Computed values

According to r2SCAN+D3(BJ), BaSr2O3 (space group P-3m1) has a static k value of 23.3.
According to SevenNet-0 (machine-learned potential), In2Zn2CdO6 (space group R3m, rhombohedral) (ε_biax = -3% in the (11-20) plane) (remark: without LO-TO splitting) has a highest-frequency Γ mode without LO–TO splitting of 632 cm-1.
In experiments on ZnCN2 (I-42d), the band gap is 4.32 eV (indirect gap). According to M05-2X, ZnCN2 (space group R-3m, rhombohedral) has a theoretical VBM–CBM gap of 6.44 eV.
According to DFT (PBEsol), Bi3Au6Te2Se (space group Cm, monoclinic) (lattice parameters set to Au6Sb3Te2Se values) has a N(E) within ~0.4 eV of E_F of 0.386 states/eV per atom.